Calculated properties

According to r²SCAN+D3(BJ), a neutral tellurium interstitial in Mo4 S1 Se6 Te1 (space group P3m1) (supercell of 48 atoms) (remark: doubtful: the cells may differ in a second way, such as a distortion that only some of them made, so their differences needn't come from the stated change) has a largest shift of a host atom of 1.675 Å.
At the r²SCAN+rVV10 level, an arsenic-on-tellurium substitution (5-fold site) in Na2 Pt1 Te2 (space group Cmc21) (on 1 of 12 sublattice sites) shows a net spin moment of the cell of 1 μB and a largest spin moment on one atom of 0.274 μB.
At the r²SCAN level, Al substituting for Zn (site 3 of 8) in Zn2SSe (space group P1) (1 in 16) shows a lattice constant a of 3.961 Å, a lattice constant b of 7.507 Å, a lattice constant c of 12.12 Å, a mean distance from the doped site to its 4 nearest neighbours of 2.338 Å and a change in volume per atom of 1.149 %.
Experimentally, Ag3PS4 (Pmn21) has a = 7.638, b = 6.853, c = 6.498 Å (single crystal, 296 K, single-crystal XRD, on the paper's own axes). At the r²SCAN level, silver tetrathiophosphate (Ag3PS4) (space group Pmn21) shows a lattice constant a of 7.632 Å, a lattice constant b of 6.879 Å and a lattice constant c of 6.533 Å.